We ran PBEsol+DMFT on HfMn2Al4 [I4/mmm] and found that its computed E_gap is 0.00 eV.

When neutral interstitial Kr in Mg3Zr [P4/mmm] (48-site supercell, μ_Zr at the Zr-rich limit) is calculated with DFT-LDA (remark: doubtful: it includes the strain energy of another functional's geometry), the defect formation energy is 5.06 eV.

When the (110) surface of K2IrCl2Br4 [C2/m] (11.5 Å film) is calculated with HSE, the net magnetic moment μ is 0.11 Bohr magnetons per atom.

When a neutral S-on-Se antisite defect (site 1 of 2) in ordered MoS1.5Se0.5 [R3m] (vs. pure elements, 36 atoms/cell) is calculated with r²SCAN-L (remark: doubtful: it includes the strain energy of another functional's geometry), the defect formation energy is -0.54 eV.

When a (100) slab of CoSn2 [I4/mcm] (9.4 Å thick film) is calculated with PET-OMat-S (machine-learned potential), the surface energy per unit area is 0.69 J m-2.

We ran r²SCAN+D3(BJ) on a substitutional Br impurity at the Se site (next to 1 Hf and 2 Sn) in Hf2ZrSn2Se10 [P-1] (1/20 substitution) and found that its unit cell dimension a is 3.781 angstrom, its unit-cell parameter b is 7.336 angstrom, its c lattice constant is 14.71 angstrom, its average distance from the dopant site to its 3 nearest neighbors is 2.896 angstrom and its volumetric strain based on volume per atom is 0.787 %.

When a neutral Cs-on-K antisite defect in Cs4KCuO2Se [P4/mmm] (vs. pure elements, 36 atoms/cell) is calculated with HSE (remark: doubtful: it includes the strain energy of another functional's geometry), the defect formation energy is 0.14 eV.

When Si substituting for Al in In3Al2P5 [C2/m] (1 in 6) is calculated with r²SCAN+rVV10 (remark: doubtful: the cells may differ in a second way, such as a distortion that only some of them made, so their differences needn't come from the stated change), the substitution energy is 0.63 eV.

When In substituting for Fe in Fe3Ge [Pm-3m] (1 in 24) is calculated with HSE, the electronic DOS in a window of about ±0.4 eV centered on the Fermi energy is 0.290 states/eV per atom, the DOS spin polarization near E_F is -23.30 %, the net spin magnetization integrated over the cell is 65.8 Bohr magnetons and the largest single-site spin moment (m_max) is 3.077 Bohr magnetons.

We ran r²SCAN on a slab model of the (10-10) surface of CsVMo2O8 (slab thickness of about 15 Å) and found that its E_vac − E_CBM is 3.79 eV.

When YCoSi [P4/nmm] is calculated with GGA-PBEsol, the electronic DOS in a window of about ±0.2 eV centered on the Fermi energy is 0.975 states/eV per atom, the Hill-averaged shear modulus G_H is 56.48 GPa, the E_VRH is 143.1 GPa, the C11 is 196.2 GPa, the C12 is 59.13 GPa and the C13 is 81.37 GPa.

In the lab, Ag2Te3Mo3O16 (C2) shows a band gap of 2.85 eV. When Ag2Te3Mo3O16 [C2] is calculated with HSE, the computed largest eigenvalue gap in the neighborhood of the Fermi level is 3.293 eV and the computed electronic gap between occupied and empty levels is 3.293 eV.

When a substitutional Mg impurity at the Ti site (site 1 of 2) in TiAl3 [I4/mmm] (25% Mg doping) is calculated with r²SCAN, the unit cell dimension a is 3.874 angstrom, the c lattice constant is 34.15 angstrom, the average distance from the dopant site to its 12 nearest neighbors is 2.881 angstrom and the volumetric strain based on volume per atom is 2.762 %.

We ran r²SCAN on BaCaMn2O5 [P4/mmm] (remark: not the ground state) and found that its electronic DOS in a window of about ±0.4 eV centered on the Fermi energy is 0.172 states/eV per atom, its DOS spin polarization near E_F is 99.40 % and its largest single-site spin moment (m_max) is 3.455 Bohr magnetons.

When a (001) slab of V8AlGe2 [C2/m] (11.2 Å thick film) is calculated with r²SCAN (remark: doubtful), the net magnetic moment μ is 0.00 Bohr magnetons per atom.

When Ca6ZnGa [I4/mmm] is calculated with HSE, the electronic DOS in a window of about ±0.2 eV centered on the Fermi energy is 0.560 states/eV per atom.